Relaxed structures from a DFT study of interstitial Ti in Nb2O5 (C2/c)

They can include metastable forms and reference structures, such as a clean host or a free molecule. Learned potentials proposed many of the starting structures, and made any amorphous part.

A periodic cell (Nb20O50Ti, charge +2), relaxed in DD-RSH-CAM with forces of up to 0.17 eV/Å left:
71
Lattice="6.3972 -7.3394 0.0298 -7.8231 -2.4465 5.3619 -4.9713 -7.3394 -5.4214" pbc="T T T"
Nb -3.52 -11.03 -4.07
Nb -0.73 -13.486 -4.048
O -5.296 -6.796 -4.023
Nb -3.496 -6.313 -3.949
O -1.734 -15.014 -3.378
O -1.701 -10.102 -3.401
O 2.089 -11.88 -2.89
O -4.188 -9.52 -2.835
O -0.768 -12.495 -2.58
O -7.162 -10.064 -2.621
O -0.761 -7.588 -2.621
O -3.227 -11.901 -2.069
O 3.151 -9.453 -1.957
O -3.256 -6.976 -2.047
Nb -4.116 -13.444 -1.417
Nb -1.443 -10.974 -1.363
Nb -7.838 -8.58 -1.417
Nb -4.249 -8.55 -1.357
O -6.051 -7.956 -1.385
Nb -1.408 -6.039 -1.389
O -5.978 -12.907 -1.276
Nb 2.169 -10.954 -1.3
O 0.363 -10.381 -1.314
Nb 2.173 -6.081 -1.286
O 0.366 -5.461 -1.324
O -2.486 -14.374 -0.682
O -8.866 -11.895 -0.737
O -2.447 -9.454 -0.721
O 3.96 -7.018 -0.663
O -2.451 -4.56 -0.722
O -4.939 -5.178 -0.184
O -4.927 -10.023 -0.148
O 1.474 -7.605 -0.083
O 1.477 -2.714 -0.117
O -4.984 -14.909 0.004
O -1.587 -11.98 0.095
O -7.855 -9.558 0.067
O -1.47 -7.068 0.075
O -1.455 -2.194 0.129
O -7.791 -14.451 0.153
Ti -6.182 -13.474 0.637
O -10.34 -10.15 0.632
O -3.962 -7.661 0.641
O -3.948 -2.796 0.643
O -4.135 -12.568 0.723
O 2.468 -5.219 0.69
O -6.705 -11.736 1.319
Nb -8.554 -11.034 1.291
O -0.344 -9.207 1.336
Nb -2.092 -8.52 1.277
O -6.793 -6.742 1.304
Nb -8.564 -6.154 1.311
Nb -4.965 -6.151 1.286
Nb -2.135 -3.705 1.321
Nb -4.822 -10.841 1.41
Nb 1.469 -8.616 1.359
O -0.345 -4.316 1.355
O -3.189 -5.21 1.934
O -3.143 -10.091 1.995
O -9.572 -7.678 2.006
O -5.65 -4.653 2.53
O -5.701 -9.541 2.582
O 0.754 -7.103 2.574
O -2.173 -7.581 2.759
O -8.613 -5.136 2.756
O -4.718 -7.051 3.353
O -4.666 -2.139 3.36
Nb -2.961 -6.041 3.9
Nb -5.67 -3.664 3.99
Nb -2.853 -10.988 4.062
O -1.066 -10.381 4.057
